{"compound": "Co4ZnSiO8", "space_group": "No. 44", "method": "r²SCAN+U", "largest atom-resolved magnetic moment [μ_B]": 2.54, "saturation magnetization [T]": 0.00, "ferromagnetic stabilization energy relative to the lowest competing magnetic order [meV per magnetic atom]": -10.5}
{"compound": "MnSr2O3Cl", "space_group": "No. 129", "method": "PBE+U", "remark": "the magnetic order is undecided", "largest atom-resolved magnetic moment [μ_B]": 3.44, "saturation magnetization [T]": 0.41, "Fermi-level spin polarization magnitude [%]": 100, "ferromagnetic stabilization energy relative to the lowest competing magnetic order [meV per magnetic atom]": 0.0}
{"compound": "Rb2FeTe2 (rubidium iron telluride)", "space_group": "No. 72", "method": "r2SCAN", "largest atom-resolved magnetic moment [μ_B]": 3.40, "saturation magnetization [T]": 0.00, "ferromagnetic stabilization energy relative to the lowest competing magnetic order [meV per magnetic atom]": -2}
{"compound": "AlMnOF5", "space_group": "No. 7", "method": "r²SCAN+U", "largest atom-resolved magnetic moment [μ_B]": 2.30, "saturation magnetization [T]": 0.00, "ferromagnetic stabilization energy relative to the lowest competing magnetic order [meV per magnetic atom]": -11.8}
{"compound": "LiRuO3 (lithium ruthenium oxide)", "space_group": "No. 161", "method": "r2SCAN", "largest atom-resolved magnetic moment [μ_B]": 1.27, "saturation magnetization [T]": 0.00, "ferromagnetic stabilization energy relative to the lowest competing magnetic order [meV per magnetic atom]": -220}
{"compound": "ZnMnTc2O6", "space_group": "R3", "method": "r²SCAN+U", "largest atom-resolved magnetic moment [μ_B]": 4.08, "saturation magnetization [T]": 0.54, "ferromagnetic stabilization energy relative to the lowest competing magnetic order [meV per magnetic atom]": -166}
{"compound": "TlPd2MoF6 (thallium palladium molybdenum fluoride)", "space_group": "No. 225", "method": "r²SCAN+U", "largest atom-resolved magnetic moment [μ_B]": 4.10, "saturation magnetization [T]": 0.37, "ferromagnetic stabilization energy relative to the lowest competing magnetic order [meV per magnetic atom]": 80}
{"compound": "MnFe3B", "space_group": "Pbcm", "method": "r2SCAN", "largest atom-resolved magnetic moment [μ_B]": 3.04, "saturation magnetization [T]": 2.31, "Fermi-level spin polarization magnitude [%]": 24, "ferromagnetic stabilization energy relative to the lowest competing magnetic order [meV per magnetic atom]": 89}
{"compound": "Sr2Ca2Mn3O9", "space_group": "Imm2", "method": "r²SCAN+U", "largest atom-resolved magnetic moment [μ_B]": 4.07, "saturation magnetization [T]": 0.00, "ferromagnetic stabilization energy relative to the lowest competing magnetic order [meV per magnetic atom]": -94}
{"compound": "Ba3MnSe5", "space_group": "P63/m", "method": "r²SCAN+rVV10", "largest atom-resolved magnetic moment [μ_B]": 4.18, "saturation magnetization [T]": 0.00, "ferromagnetic stabilization energy relative to the lowest competing magnetic order [meV per magnetic atom]": -84}
{"compound": "Ni-Pt-Cu compound NiPt5Cu", "space_group": "No. 38", "method": "r2SCAN", "largest atom-resolved magnetic moment [μ_B]": 1.00, "saturation magnetization [T]": 0.16, "Fermi-level spin polarization magnitude [%]": 19, "ferromagnetic stabilization energy relative to the lowest competing magnetic order [meV per magnetic atom]": 1}
{"compound": "La2CrVO6", "space_group": "P21/c", "method": "HSE06", "largest atom-resolved magnetic moment [μ_B]": 2.41, "saturation magnetization [T]": 0.00, "ferromagnetic stabilization energy relative to the lowest competing magnetic order [meV per magnetic atom]": -32}
{"compound": "Co3TeO6 (tricobalt tellurate)", "space_group": "No. 146", "observed": "ordered moment 2.87 μB (for Co, 1.5 K, neutron powder diffraction)", "method": "r²SCAN+U+rVV10", "remark": "the magnetic order is undecided", "largest atom-resolved magnetic moment [μ_B]": 2.59, "saturation magnetization [T]": 0.00, "ferromagnetic stabilization energy relative to the lowest competing magnetic order [meV per magnetic atom]": -12}
{"compound": "CrMnSbO6", "space_group": "No. 149", "method": "PBE", "largest atom-resolved magnetic moment [μ_B]": 2.31, "saturation magnetization [T]": 0.00, "ferromagnetic stabilization energy relative to the lowest competing magnetic order [meV per magnetic atom]": -68}
{"compound": "La3Pu2Sb3", "space_group": "P63/mcm", "method": "PBE", "largest atom-resolved magnetic moment [μ_B]": 5.52, "saturation magnetization [T]": 0.65, "Fermi-level spin polarization magnitude [%]": 46, "ferromagnetic stabilization energy relative to the lowest competing magnetic order [meV per magnetic atom]": 2}
{"compound": "AuCu3-type Sn3Gd", "method": "PBE", "largest atom-resolved magnetic moment [μ_B]": 6.93, "saturation magnetization [T]": 0.00, "Fermi-level spin polarization magnitude [%]": 0.0, "ferromagnetic stabilization energy relative to the lowest competing magnetic order [meV per magnetic atom]": -13}
{"compound": "Li2CrI4 (lithium chromium iodide)", "space_group": "No. 12", "method": "r²SCAN+rVV10", "largest atom-resolved magnetic moment [μ_B]": 3.70, "saturation magnetization [T]": 0.00, "ferromagnetic stabilization energy relative to the lowest competing magnetic order [meV per magnetic atom]": -4}
{"compound": "FeCsSiO4", "space_group": "No. 216", "method": "r2SCAN", "largest atom-resolved magnetic moment [μ_B]": 3.74, "saturation magnetization [T]": 0.00, "ferromagnetic stabilization energy relative to the lowest competing magnetic order [meV per magnetic atom]": -25}
{"compound": "FeCl3 (ferric chloride)", "space_group": "No. 44", "observed": "FeCl3 (R-3): ordered moment 4.3 μB (for Fe, 4.2 K, neutron diffraction)", "method": "HSE06+D3", "largest atom-resolved magnetic moment [μ_B]": 3.84, "saturation magnetization [T]": 0.00, "ferromagnetic stabilization energy relative to the lowest competing magnetic order [meV per magnetic atom]": -46}
{"compound": "CuV2Se4 (copper vanadium selenide)", "space_group": "No. 227", "method": "PBE", "largest atom-resolved magnetic moment [μ_B]": 1.57, "saturation magnetization [T]": 0.25, "Fermi-level spin polarization magnitude [%]": 96, "ferromagnetic stabilization energy relative to the lowest competing magnetic order [meV per magnetic atom]": 12.3}
{"compound": "CsCoF4", "space_group": "P4/mmm", "method": "r²SCAN+rVV10", "largest atom-resolved magnetic moment [μ_B]": 3.00, "saturation magnetization [T]": 0.00, "ferromagnetic stabilization energy relative to the lowest competing magnetic order [meV per magnetic atom]": -168}
{"compound": "ilmenite-type MnCoO3", "observed": "saturation magnetisation 0.161 T (ilmenite, 298 K)", "method": "r²SCAN+rVV10", "largest atom-resolved magnetic moment [μ_B]": 2.46, "saturation magnetization [T]": 0.00, "ferromagnetic stabilization energy relative to the lowest competing magnetic order [meV per magnetic atom]": -115}
{"compound": "CeOs4B4 (cerium osmium boride)", "space_group": "No. 86", "method": "r2SCAN", "largest atom-resolved magnetic moment [μ_B]": 0.48, "saturation magnetization [T]": 0.00, "ferromagnetic stabilization energy relative to the lowest competing magnetic order [meV per magnetic atom]": -8}
{"compound": "Gd-Pt-Sn compound GdPtSn", "space_group": "No. 189", "method": "r2SCAN", "largest atom-resolved magnetic moment [μ_B]": 7.07, "saturation magnetization [T]": 1.27, "Fermi-level spin polarization magnitude [%]": 6, "ferromagnetic stabilization energy relative to the lowest competing magnetic order [meV per magnetic atom]": 1}
{"compound": "Ba2InRuO6 (barium indium ruthenium oxide)", "space_group": "No. 225", "method": "r2SCAN", "largest atom-resolved magnetic moment [μ_B]": 1.56, "saturation magnetization [T]": 0.00, "ferromagnetic stabilization energy relative to the lowest competing magnetic order [meV per magnetic atom]": -28}
{"compound": "Cr2RbSbTe2", "space_group": "No. 194", "method": "r²SCAN+rVV10", "largest atom-resolved magnetic moment [μ_B]": 3.34, "saturation magnetization [T]": 0.00, "Fermi-level spin polarization magnitude [%]": 0.0, "ferromagnetic stabilization energy relative to the lowest competing magnetic order [meV per magnetic atom]": -62.5}
{"compound": "CsNiMnF6", "space_group": "Imma", "method": "r²SCAN+U", "largest atom-resolved magnetic moment [μ_B]": 3.30, "saturation magnetization [T]": 0.00, "ferromagnetic stabilization energy relative to the lowest competing magnetic order [meV per magnetic atom]": -10}
{"compound": "TlVF3 (thallium vanadium fluoride)", "space_group": "No. 221", "method": "r²SCAN+rVV10", "largest atom-resolved magnetic moment [μ_B]": 2.24, "saturation magnetization [T]": 0.00, "ferromagnetic stabilization energy relative to the lowest competing magnetic order [meV per magnetic atom]": -41}
{"compound": "NpNiGa", "space_group": "P-62m", "method": "r2SCAN", "largest atom-resolved magnetic moment [μ_B]": 3.49, "saturation magnetization [T]": 0.00, "Fermi-level spin polarization magnitude [%]": 0.0, "ferromagnetic stabilization energy relative to the lowest competing magnetic order [meV per magnetic atom]": -43}
{"compound": "Co2Sc3F15 (cobalt scandium fluoride)", "space_group": "No. 6", "method": "r²SCAN+U", "largest atom-resolved magnetic moment [μ_B]": 3.15, "ferromagnetic stabilization energy relative to the lowest competing magnetic order [meV per magnetic atom]": -96}
{"compound": "Tl2CuBeF6 (thallium copper beryllium fluoride)", "space_group": "No. 63", "method": "r2SCAN", "largest atom-resolved magnetic moment [μ_B]": 0.77, "saturation magnetization [T]": 0.07, "ferromagnetic stabilization energy relative to the lowest competing magnetic order [meV per magnetic atom]": 0.0}
{"compound": "MgCo2Ge (magnesium cobalt germanide)", "space_group": "No. 225", "method": "r2SCAN", "largest atom-resolved magnetic moment [μ_B]": 0.89, "saturation magnetization [T]": 0.00, "Fermi-level spin polarization magnitude [%]": 0.0, "ferromagnetic stabilization energy relative to the lowest competing magnetic order [meV per magnetic atom]": -48.8}